{"compound": "Na2LiRhH6", "space_group": "P-3m1", "system": "+1.6% biaxial (0001) strain at constant perpendicular cell length", "method": "r2SCAN", "E(ε) − E(0) [meV per atom]": 1.129, "average of the two in-plane principal stresses (tension taken as positive) [GPa]": 0.948}
{"compound": "NiCu8", "space_group": "I4/mmm", "method": "PBEsol", "formation enthalpy [eV atom⁻¹]": 0.00}
{"compound": "rock-salt HfN", "space_group": "Fm-3m", "method": "PET-OMAD-S (machine-learned potential)", "Hill shear modulus [GPa]": 159.6, "Hill Young's modulus E_H [GPa]": 398.4, "second-order elastic constant C11 [GPa]": 582.4, "second-order elastic constant C12 [GPa]": 104.3, "second-order elastic constant C44 [GPa]": 121.1, "VRH Poisson's ratio": 0.248, "experimental value": "shear modulus = 141 GPa (isotropic average), Young's modulus = 464 GPa (NaCl type), C11 = 679 GPa (295 K, neutron scattering), C12 = 119 GPa (295 K, neutron scattering), C44 = 150 GPa (rock salt), Poisson's ratio = 0.28 (sound velocity)"}
{"compound": "Sn3S5Te", "space_group": "P3m1", "method": "revTPSS", "remark": "doubtful: it includes the strain energy of another functional's geometry", "formation enthalpy [eV atom⁻¹]": -0.37}
{"compound": "W2Mo", "space_group": "P4/mmm", "method": "PBEsol", "volume [Å³ per atom]": 15.6}
{"compound": "TaTiGe", "space_group": "P-62m", "method": "PBEsol", "B_0 [GPa]": 182}
{"compound": "Mo4Ir3Rh", "space_group": "I4/mmm", "method": "HSE06", "formation enthalpy [eV atom⁻¹]": -0.31}
{"compound": "LiGaSSe", "space_group": "I212121", "system": "-3% biaxial strain in the (010) plane, other dimensions held", "method": "SevenNet-0 (machine-learned potential)", "remark": "without LO-TO splitting", "highest optical phonon frequency at Γ [1/cm]": 348}